{"compound": "Pt1 S2", "space_group": "C2/m", "observed": "Pt1 S2 (P-3m1): band gap = 0.7 eV (powder, quoted from Hulliger)", "method": "HSE06+D3(BJ)", "calculated energy gap [eV]": 1.1}
{"compound": "WGe", "space_group": "P213", "system": "-4.5% uniaxial strain along [111]", "method": "MS-B86bl", "calculated energy gap [eV]": 0.0}